First-principles data

[HSE06] (1 1 0)-oriented Cu7Ni3 surface (No. 12), 10.2 Å film (remark: doubtful: it includes the strain energy of another functional's geometry): surface energy = 1.77 J/m2
[r2SCAN+SOC] Cu2I3 (No. 9): density of states within about 0.2 eV of the Fermi level = 0.775 states/eV per atom
[LDA] Mg2Zr2Zn (I4/mmm), (101) surface, 9.3 Å film: work function = 3.63 eV
[PET-OMAD-S (machine-learned potential)] Li2WF6 (P-31m), neutral Li vacancy, 27-atom cell, from the pure elements: formation energy = 1.78 eV
[HSEsol] AlCu5Pt4 (No. 2): theoretical band gap = 0.00 eV
[r2SCAN] NiCoRh8 (No. 10) (remark: doubtful): formation energy = 0.02 eV/atom
[HSE06] (0 1 0)-oriented AlLa2Si surface (No. 38), 9.0 Å film (remark: doubtful: it includes the strain energy of another functional's geometry): surface energy = 1.16 J/m2
[r2SCAN+SOC] Mg2Au9Zn (P4/mmm) (remark: doubtful): density of states within about 0.4 eV of the Fermi level = 0.289 states/eV per atom
[MACE-MPA-0 (machine-learned potential)] Ba3Sr2Nb4O15 (P3m1): formation energy = -3.00 eV/atom
[PBEsol] ordered Hf2.5Zr0.5Se4 (No. 1): density of states within about 0.4 eV of the Fermi level = 0.485 states/eV per atom, energy of mixing from Zr3Se4 and Hf3Se4 in the C2/m structure = -2.799 meV/atom
[r2SCAN+SOC] Ir5Mg2B2As (No. 127), point defect Mg_Ir^{0} (14-fold site), 40-atom cell, from the pure elements (remark: doubtful: it includes the strain energy of another functional's geometry): formation energy = 0.79 eV
[PBEsol] La3Co3Ni3As5P (P1), middle pair (remark: doubtful: the reference from which the result counts may be unsound): interaction energy of the pair (negative for attraction) = 0.154 eV
[GAM] Mo3NbS2Se6 (No. 187): density of states within about 0.4 eV of the Fermi level = 0.210 states/eV per atom
[MACE-MPA-0 (machine-learned potential)] ordered CaCu2Si0.5Ge0.5 (No. 164), point defect Pd_Cu (next to 3 Cu and 3 Si), 1 in 16: substitution energy = -0.91 eV
[PBEsol] In8Ag4Eu (No. 12): density of states within about 0.4 eV of the Fermi level = 0.576 states/eV per atom, spin polarisation near the Fermi level = 40.89 %, largest spin moment on one atom = 6.883 μB
[r2SCAN] ordered SrNi2Mg2.5Zn0.5 (No. 65): mean distance from Mg to its 8 nearest neighbours = 2.796 Å
[BLYP] SrY2O4 (Fd-3m): volume = 17.5 Å³/atom [lab value: SrY2O4 (Pnma): volume 14.58 Å³/atom (diffraction)]
[HSE06] (11-20)-oriented SnRh surface (No. 194), 7.8 Å film (remark: doubtful: it includes the strain energy of another functional's geometry): surface energy = 1.43 J/m2
[HSE03] (0 1 0)-oriented Sn2Se3 surface (No. 62), 8.0 Å film (remark: doubtful: the cells may differ in a second way, such as a distortion that only some of them made, so their differences needn't come from the stated change): theoretical band gap = 2.23 eV
[PBEsol] Rh4CaP3 (No. 123), point defect Pt_Rh, 1 in 16: substitution energy = 0.68 eV
[BEEF-vdW] Hf3RuPd2, (110) film, about 9 Å thick: theoretical band gap = 0.00 eV
[PBEsol] (0 1 0)-oriented ordered In0.2Ga0.2Al0.6As surface (No. 8), 6.1 Å film: surface energy = 0.76 J/m2
[PBEsol] B11 AuTi (No. 129), point defect Mo_Ti, 1 in 16: substitution energy = 1.29 eV
[r2SCAN] Pt4MgCa2Ge3 (No. 21), point defect Cu_Pt (site 2 of 3), 1 in 12: substitution energy = 0.93 eV